Calculations on Co₂PdSn₄ (No. 166) with HSE06 yield a mean atomic volume of 18.6 Å^3/atom.
Calculations on C5P4 (R3c) with r2SCAN+D3(BJ) yield a mean atomic volume of 21.6 Å^3/atom.
With r²SCAN, we obtain for TaNbV₂C₂ (No. 156) a ρ0λ along c of 23.67 10⁻¹⁶ Ω m².
Measurements on OsP2 (Pnnm) find a volume of 14.64 Å³/atom (diffraction). With PBEsol, we obtain for marcasite-type osmium diphosphide a mean atomic volume of 14.5 Å^3/atom.
Calculations on ZrTi₂Pd (No. 123) with r2SCAN+rVV10 yield a product of resistivity and electron mean free path in the ab plane of 9.950 10⁻¹⁶ Ω m² and a ρ0λ along c of 16.68 10⁻¹⁶ Ω m².
With r²SCAN, we obtain for Ru₅Al₃ (No. 187) a volumetric mass density of 8.674 g/cm3, a mean NN distance of 2.618 Å, a lattice constant a of 2.756 Å, a cell length c of 17.06 Å and an Al-site bond length averaged over the 12 nearest neighbours of 2.743 Å.
Calculations on ZnCdHfO4 (Amm2) with LDA (remark: doubtful: it includes the strain energy of another functional's geometry) yield an E_f of -2.41 eV atom⁻¹.
With PBEsol, we obtain for Na₂LiSb (No. 216) an orientationally averaged effective hole mass (harmonic average) of 0.223 m0, a modulus of rigidity (Hill average) of 14.22 GPa, a Young's modulus (Voigt–Reuss–Hill average) of 36.14 GPa, an elastic stiffness constant C11 of 36.37 GPa and an elastic stiffness constant C12 of 21.26 GPa.